DFT results

| Crystal | Symmetry | Theory | Remark | Result | observed |
|---|---|---|---|---|---|
| Na₂MnB₂O₅ | Aea2, No. 41 | PBE | - | maximum atomic magnetic moment μ_max 3.87 μ_B; magnetization 0.00 T; ferromagnetic stabilization energy relative to the lowest competing magnetic order -9 meV per magnetic atom | - |
| MnCrF₆ | P1̄, No. 2 | r2SCAN | - | maximum atomic magnetic moment μ_max 3.32 μ_B; magnetization 0.00 T; ferromagnetic stabilization energy relative to the lowest competing magnetic order -6.9 meV per magnetic atom | - |
| U₂AsN₂ | I4/mmm, No. 139 | r2SCAN | - | maximum atomic magnetic moment μ_max 1.33 μ_B; magnetization 0.40 T; spin polarization ratio at the Fermi energy (absolute value) 100 %; ferromagnetic stabilization energy relative to the lowest competing magnetic order 43.9 meV per magnetic atom | U2AsN2 (P-3m1): ordered moment 1.6 μB (for U, 4 K, neutron diffraction) |
| VSCl | Pmmn, No. 59 | r²SCAN+rVV10 | - | maximum atomic magnetic moment μ_max 1.76 μ_B; magnetization 0.39 T; ferromagnetic stabilization energy relative to the lowest competing magnetic order 2.9 meV per magnetic atom | - |
| BaMnO₂ | Pna2₁, No. 33 | r²SCAN+U+rVV10 | - | maximum atomic magnetic moment μ_max 3.90 μ_B; magnetization 0.00 T; ferromagnetic stabilization energy relative to the lowest competing magnetic order -75 meV per magnetic atom | - |
| Co₂AlB₂ | Cmmm, No. 65 | PBE | - | maximum atomic magnetic moment μ_max 0.18 μ_B; magnetization 0.10 T; spin polarization ratio at the Fermi energy (absolute value) 20 %; ferromagnetic stabilization energy relative to the lowest competing magnetic order 1 meV per magnetic atom | - |
| Na2Ni2SnO6 | C2 | r2SCAN | - | maximum atomic magnetic moment μ_max 1.61 μ_B; magnetization 0.00 T; ferromagnetic stabilization energy relative to the lowest competing magnetic order -2 meV per magnetic atom | - |
| Ca₂FeTiO₆ | P1̄, No. 2 | r2SCAN | - | maximum atomic magnetic moment μ_max 3.06 μ_B; magnetization 0.00 T; ferromagnetic stabilization energy relative to the lowest competing magnetic order -15 meV per magnetic atom | - |
| NiCoMnO₆ | P312, No. 149 | r²SCAN+U | the magnetic order is undecided | maximum atomic magnetic moment μ_max 2.63 μ_B; magnetization 0.24 T; ferromagnetic stabilization energy relative to the lowest competing magnetic order -2 meV per magnetic atom | - |
| CuS2Br6 | P-1 | r²SCAN+rVV10 | - | maximum atomic magnetic moment μ_max 0.39 μ_B; magnetization 0.00 T; ferromagnetic stabilization energy relative to the lowest competing magnetic order -16 meV per magnetic atom | - |
| FeCl3 | P63/mcm | r²SCAN+rVV10 | - | maximum atomic magnetic moment μ_max 3.93 μ_B; magnetization 0.00 T; ferromagnetic stabilization energy relative to the lowest competing magnetic order -34 meV per magnetic atom | FeCl3 (R-3): ordered moment 4.3 μB (for Fe, 4.2 K) |
| CuCoF₆ | P2/c, No. 13 | r²SCAN+U | - | maximum atomic magnetic moment μ_max 3.09 μ_B; magnetization 0.00 T | - |
| Ca₂Fe₂O₅ | P4/mmm, No. 123 | r²SCAN+U | - | maximum atomic magnetic moment μ_max 3.71 μ_B; magnetization 0.00 T; ferromagnetic stabilization energy relative to the lowest competing magnetic order -341 meV per magnetic atom | Ca2Fe2O5 (Pnma): ordered moment 4.5 μB (for Fe, 4.2 K) |
| RbVWBr6 | P-6m2 | r²SCAN+U+rVV10 | - | maximum atomic magnetic moment μ_max 2.51 μ_B; magnetization 0.00 T; ferromagnetic stabilization energy relative to the lowest competing magnetic order -138 meV per magnetic atom | - |
| AlZrSe₃ | P2₁/c, No. 14 | r2SCAN | - | maximum atomic magnetic moment μ_max 0.23 μ_B; magnetization 0.00 T; spin polarization ratio at the Fermi energy (absolute value) 0.0 %; ferromagnetic stabilization energy relative to the lowest competing magnetic order -11.3 meV per magnetic atom | - |
| Li₅Ni₁₃O₁₈ | C2/m, No. 12 | r²SCAN+U | the magnetic order is undecided | maximum atomic magnetic moment μ_max 1.67 μ_B; magnetization 0.18 T; spin polarization ratio at the Fermi energy (absolute value) 95 %; ferromagnetic stabilization energy relative to the lowest competing magnetic order -46 meV per magnetic atom | - |